Computed values

Q: What does DFT (PBEsol) give for antifluorite dipotassium oxide in Fm-3m?
A: The formation energy is -1.06 eV atom⁻¹.
Measurements on it find a formation enthalpy of -363.2 kJ/mol (antifluorite, 298 K).

Task: estimate the DFT (PBE) result for the (100) surface of HfTi3 in Imm2 (7.5 Å film).
Answer: work function 2.63 eV

Q: What does r2SCAN meta-GGA give for the (100) surface of Hf-Al compound Hf2Al3 in Fdd2 (film thickness 9.5 Å)?
A: The work function is 3.98 eV.

Q: What does DFT (PBEsol) give for the (100) surface of Ga2Al3PAs4 in I-4m2 (4.0 Å film)?
A: The CBM depth below vacuum is 3.81 eV.

Q: What does HSE06@PBE give for the (010) surface of GeN4Si2 in P21/m (film thickness 7.5 Å)?
A: The VBM depth below vacuum is 6.71 eV.

Task: estimate the WC result for S substituting for Se (3-fold site) in Chevrel-phase Mo6InSe8 in R-3 (1 in 16) (remark: doubtful: it includes the strain energy of another functional's geometry).
Answer: substitution energy -0.72 eV

Task: estimate the r2SCAN meta-GGA result for As2CsO4Rb in Pmc21.
Answer: mean interatomic distance between cesium and its 8 nearest neighbouring atoms 3.150 Å

Q: What does SevenNet-0 (machine-learned potential) give for Zn3CdO4 in P-43m?
A: The Voigt–Reuss–Hill shear modulus is 31.53 GPa, the Young's modulus E in the Hill approximation is 87.03 GPa, the maximum phonon frequency at Γ (simulation cell) is 484.7 cm^-1, the energy of mixing ΔE_mix (reference states: ZnO and CdO, both in space group F-43m) is 19.08 meV/atom, the Poisson's ratio (Hill) is 0.380 and the polycrystalline longitudinal elastic wave velocity vl is 5.333 km/s.

Q: What does DFT (PBEsol) give for Rb6IBr5 in C2/m?
A: The mean atomic volume is 35.2 Å3/atom.

Task: estimate the DFT-LDA result for 1T-hafnium disulphide in P-3m1.
Answer: mean atomic volume 20.6 Å3/atom

Task: estimate the PET-MAD-S 1.6+D3(BJ) (machine-learned potential) result for In4SSe3 in Cm.
Answer: lowest optical phonon frequency at Γ (imaginary shown as negative) 37.41 cm^-1

Q: What does r2SCAN meta-GGA give for wurtzite CdSe in P63mc (remark: doubtful: it includes the strain energy of another functional's geometry)?
A: The formation energy is -0.76 eV atom⁻¹.
When it is measured, the formation enthalpy is -147.7 kJ/mol (α, 298.15 K, second-law evaluation, Knudsen effusion vapour pressure).

Q: What does DFT (PBE) give for magnesia in Fm-3m?
A: The mean atomic volume is 9.6 Å3/atom.
As measured, it has a volume of 9.31 Å³/atom (296 K, diffraction).

Task: estimate the DFT (PBE) result for MoReS2Te2 in Imm2.
Answer: DOS within ~0.4 eV of EF 0.414 states/eV per atom

Q: What does AM05 give for GeN4O2Ti3 in P1 (remark: doubtful)?
A: The harmonic mean of the directional hole effective masses is 1.818 m_0.

Q: What does DFT (PBEsol) give for the (010) surface of GST-225 in Cm (film thickness 9.2 Å)?
A: The calculated band gap is 0.00 eV.
Experimentally, bulk Ge2Sb2Te5 (amorphous) has an optical gap of 0.7 eV (optical absorption).

Task: estimate the DFT (PBEsol) result for the Co-Ni-Pd compound CoNiPd2 in P2/m.
Answer: DOS within ~0.4 eV of EF 1.320 states/eV per atom, spin polarization near the Fermi level -67.79 %, maximum local spin moment 1.943 Bohr magnetons and energy of mixing ΔE_mix (reference states: CoPd and NiPd, both in space group R-3m) 2.199 meV/atom

Q: What does rev-vdW-DF2 give for the (110) surface of lithium silver germanide Li2AgGe in Fm-3m (film thickness 8.7 Å)?
A: The calculated band gap is 0.00 eV.

Task: estimate the HSE06 hybrid DFT result for the iron palladium boride FePdB2 in Pmn21.
Answer: calculated band gap 0.38 eV

Q: What does MACE-MPA-0+D3(BJ) (machine-learned potential) give for a S_P center (next to 1 Al and 3 Ga) in AlGa2P2Sb in P3m1 (1/8 substitution)?
A: The substitution energy is -0.44 eV.

Task: estimate the DFT (PBE) result for the W-Au compound WAu3 in Fm-3m (remark: doubtful).
Answer: DOS within ~0.4 eV of EF 0.889 states/eV per atom

Q: What does DFT (PBEsol) give for the (11-20) surface of wurtzite GaP in P63mc (7.7 Å film)?
A: The surface energy per unit area is 0.78 J/m2.
Experimentally, GaP (zinc-blende, F-43m) has a surface energy of 1.9 J/m² ((110) face).

Task: estimate the GLLB-SC result for bismuth selenoiodide in Pnma.
Answer: harmonic mean of the directional hole effective masses 1.078 m_0

Q: What does PBE0@PBE give for the (11-20) surface of gallium aluminum nitride GaAlN2 in P3m1 (film thickness 7.9 Å)?
A: The calculated band gap is 4.01 eV.